compound & space group & system & method & remark & result & expt. \\
\hline
Mg9AgIn2 & P4/mmm & neutral Ag-on-In antisite, 48 atoms/cell & LDA & - & density of states N(E) averaged over approximately E_F ± 0.4 eV 0.394 states/eV per atom & - \\
YScInN3 & Pmmn & - & GGA-PBEsol & - & calculated max. energy gap near E_F 1.125 eV; calculated energy of the lowest unoccupied state relative to the highest occupied state 1.125 eV & - \\
Pd3NiZn2 & Cmmm & - & GGA-PBEsol & without LO-TO splitting & highest Γ-point phonon frequency 235 cm-1 & - \\
Sc2FeAl4Ge2 (001) surface & I4/mmm & film thickness 9.4 Å & TM & - & calculated band gap E_g 0.00 eV & - \\
ordered Ga0.5Al0.5P0.5Sb0.5 & P3m1 & - & CAM-B3LYP & - & calculated max. energy gap near E_F 2.575 eV; calculated energy of the lowest unoccupied state relative to the highest occupied state 2.575 eV & - \\
orthorhombic SrCuO2 & - & - & HSE & - & calculated band gap E_g 0.00 eV & band gap = 1.42 eV (single crystal, 300 K, polarized absorption) \\
MgMnF4 (001) surface & C2/c & film thickness 3.6 Å & GGA-PBEsol & - & electron affinity χ 2.91 eV & - \\
Mg6Pd5Sn & Immm & (010) surface, 10.0 Å film & r²SCAN+D3(BJ)-ATM & - & electron work function 3.33 eV & - \\
ordered Sr0.75Ca0.25S & P4/mmm & - & AM05 & doubtful: it includes the strain energy of another functional's geometry & formation energy per atom -2.25 eV atom⁻¹ & - \\
K3TaSe2Po2 & Fmm2 & I substituting for Po, 1 in 8 & DSH & doubtful & calculated max. energy gap near E_F 1.951 eV & - \\
B2 IrAl & Pm-3m & Pb substituting for Al, 6.25% Pb & GGA-PBEsol & - & density of states N(E) averaged over approximately E_F ± 0.4 eV 0.516 states/eV per atom & - \\
CaV2Ga4 & I4/mmm & neutral vanadium-on-Ca antisite, 28-atom simulation cell, with respect to the elemental phases & GGA-PBEsol & - & formation energy 1.34 eV & - \\
Ti4Pt5Zn (101) surface & P4/mmm & film thickness 11.1 Å & HSE & doubtful: it includes the strain energy of another functional's geometry & E_surf 2.12 J/m^2 & - \\
stannite Cu2ZnSnSe4 & - & Rh-on-Cu substitution, substitution level 1/8 & r²SCAN & doubtful: the moment doesn't fit the electron count, so bands are partly filled on this k-mesh & net magnetic moment of the simulation cell (spin only) 1.037 μ_B; largest atomic spin magnetic moment 0.594 μ_B & - \\
CaPtP (11-20) surface & P-6m2 & film thickness 10.0 Å & r²SCAN & - & E_surf 1.23 J/m^2 & - \\
Ru3Ge & P63/mmc & - & PET-OMAD-S (machine-learned potential) & - & stiffness matrix element C44 76.88 GPa; Poisson's ratio (Voigt–Reuss–Hill average) 0.365 & - \\
CdBiAsO5 & P-1 & - & r²SCAN & - & median optical transition energy E_med 7.795 eV & - \\
CoPdGe2Si2 & R3m & - & GGA-PBEsol & - & stiffness matrix element C33 180.7 GPa; stiffness matrix element C44 36.28 GPa; Poisson's ratio (Voigt–Reuss–Hill average) 0.387; isotropic aggregate V_P 5.292 km s⁻¹; isotropic aggregate V_S 2.275 km s⁻¹; θ_D from the mean sound velocity 310.0 K & - \\
Rb2PtBr2I4 & I4/mmm & - & HISS & - & calculated max. energy gap near E_F 1.571 eV; calculated energy of the lowest unoccupied state relative to the highest occupied state 1.571 eV & - \\
Al3BAs2P2 & Cm & - & rev-vdW-DF2 & - & formation energy per atom -0.36 eV atom⁻¹ & - \\
SiSbSe3 & - & neutral Se-on-Si antisite in a sheet, 30 atoms/cell & GGA-PBEsol & doubtful & electron affinity χ 4.43 eV & - \\
L12 PtCu3 (311) surface & - & film thickness 4.4 Å & PET-MAD-S 1.6 (machine-learned potential) & - & E_surf 1.99 J/m^2 & - \\
In3Al3P2As4 & P3m1 & - & DD-RSH-CAM & - & calculated max. energy gap near E_F 1.394 eV; calculated energy of the lowest unoccupied state relative to the highest occupied state 1.394 eV & - \\
Ta3V2CN4 & P-6m2 & Ti-on-Ta substitution (site 1 of 2), substitution level 1/12 & r²SCAN & - & density of states N(E) averaged over approximately E_F ± 0.4 eV 0.442 states/eV per atom & - \\
V4C3 (10-11) surface & R-3m & film thickness 7.5 Å & GGA-PBEsol & - & electron work function 4.77 eV & - \\
RuZnCd5 & Immm & - & PET-OMat-S (machine-learned potential) & - & formation energy per atom 0.07 eV atom⁻¹ & - \\
SrAg2GaGe & I4mm & (100) surface, 4.5 Å film & GGA-PBEsol & - & avg. NN distance r_NN 2.669 Å; film thickness measured between the outermost atomic centers 2.945 Å; minimum interatomic distance 2.525 Å & - \\
MnPdNiGa & I-4m2 & - & GGA-PBEsol & - & isotropic aggregate V_P 5.264 km s⁻¹; isotropic aggregate V_S 2.588 km s⁻¹; θ_D from the mean sound velocity 369.1 K & - \\
MgYAu2 & P63/mmc & Pb substituting for Mg, 1 in 8 & r²SCAN+SOC & - & density of states N(E) averaged over approximately E_F ± 0.4 eV 0.475 states/eV per atom & - \\
CaY2AlO & P4/mmm & neutral Y-on-Al antisite, 30-atom simulation cell, with respect to the elemental phases & r²SCAN & - & formation energy 3.58 eV & - \\
AgZnVO4 (100) surface & I-4 & film thickness 7.6 Å & GGA-PBEsol & - & calculated direct band gap 2.199 eV & - \\
ordered LiBSe1.5S0.5 & C2 & - & r²SCAN & - & m_e* 0.41 m₀ & - \\